## P2Te5 (Fdd2, #43)
PBEsol results
theoretical energy gap: 0.31 eV

## AlInK2Te4 (I-42m, #121)
HSE06 results
Debye characteristic temperature from elastic data: 159.2 K

## Ge3Pb (R-3m, #166), on the lattice of SnGe3
PBEsol results
remark: without LO-TO splitting
top zone-centre optical mode: 275 cm⁻¹

## CaCdSi (F-43m, #216)
HSE06 results
theoretical min. direct gap: 1.331 eV

## InO4W (Cmmm, #65)
r2SCAN results
theoretical density: 8.280 g/cm^3
⟨dNN⟩: 1.984 angstrom
lattice parameter along the a axis: 6.781 angstrom
b-axis lattice constant: 7.007 angstrom
c-axis length: 3.062 angstrom
⟨dNN⟩ (In site, 6-fold coordination): 2.145 angstrom

## Co3Ir3MoTi (P-4m2, #115)
HSE06 results
enthalpy of formation: -0.12 eV per atom

## Se5SnSr4 (R-3m, #166)
PBEsol results
c13: 34.30 GPa
c33: 74.52 GPa
c44: 39.22 GPa
polycrystalline Poisson's ratio ν (Hill average): 0.248
longitudinal sound velocity vl (polycrystalline): 4.162 km s⁻¹
S-wave velocity of the polycrystalline material: 2.408 km s⁻¹

## As2BiCsZn4 (P4/mmm, #123), +1% uniaxial strain along [001]
PET-OMat-S (machine-learned potential) results
remark: without LO-TO splitting
top zone-centre optical mode: 205 cm⁻¹

## BiS2SbTe (P2/m, #10)
optB86b-vdW results
remark: doubtful
mh* (harmonic average over directions): 0.508 m₀

## AuLaS3 (P2_1/m, #11)
r2SCAN results
enthalpy of formation: -1.28 eV per atom

## mercury sulfide (HgS) (Pmmn, #59), on the lattice of HgSe
N12 results
theoretical min. direct gap: 0.434 eV
observed: unstrained HgS (α (cinnabar, hexagonal), P3121): band gap = 2.0 eV

## Al2BrClS2 (Cm, #8), +1.2% biaxial strain in the (010) plane
rVV10 results
lowest q = 0 optical phonon frequency ν_opt (minus sign if imaginary): 50.31 cm⁻¹

## As2Se3 (P-3m1), at 4 GPa
LDA results
cell volume per atom: 20.7 Å³ per atom
observed: As2Se3 (P21/c) at ambient pressure: volume = 25.93 Å³/atom (diffraction)

## titanium monoxide (TiO) (P-62m, #189)
r2SCAN results
cell volume per atom: 10.3 Å³ per atom
observed: TiO (Fm-3m): volume = 9.89 Å³/atom (diffraction)

## AlNSiZr (P6_3mc, #186)
MACE-MPA-0 (machine-learned potential) results
remark: doubtful: it relaxed to a cell whose proportions differ from the given one's by over 8%
lowest q = 0 optical phonon frequency ν_opt (minus sign if imaginary): -33.03 cm⁻¹

## Al3Cu3Pt2 (P-62m, #189)
revTPSS results
DOS within ~0.2 eV of EF: 0.271 states/eV per atom

## Al2Ge2La (P-3m1, #164)
PBEsol results
cell volume per atom: 22.0 Å³ per atom
observed: volume = 22.43 Å³/atom (diffraction)

## GePd5Y (P4/mmm, #123)
PET-OMAD-S (machine-learned potential) results
lowest q = 0 optical phonon frequency ν_opt (minus sign if imaginary): 96.39 cm⁻¹

## Br2ClHRb4 (P2/m, #10)
PBEsol results
bulk modulus: 14 GPa

## cubic titanium disulfide (Fd-3m, #227)
GFN1-xTB (tight binding) results
cell volume per atom: 18.8 Å³ per atom
observed: TiS2 (C2/m): volume = 39.12 Å³/atom (diffraction)

## KLaO2 (P6_3/mmc, #194)
HSE06 results
theoretical min. direct gap: 5.276 eV

## Co2HfSi2 (I4/mmm)
PET-OMat-S (machine-learned potential) results
enthalpy of formation: -0.75 eV per atom

## TaNi2Al3 (P4/mmm)
vdW-DF results
enthalpy of formation: -0.50 eV per atom

## CoIrNi2Si6W2 (Fmm2, #42)
r2SCAN results
DOS within ~0.4 eV of EF: 0.590 states/eV per atom
maximum zone-centre vibrational frequency of the computational cell: 388.8 cm⁻¹
energy of mixing ΔE_mix (reference states: WCoNiSi3 and WIrNiSi3, both in space group Pmm2): 2.652 meV/atom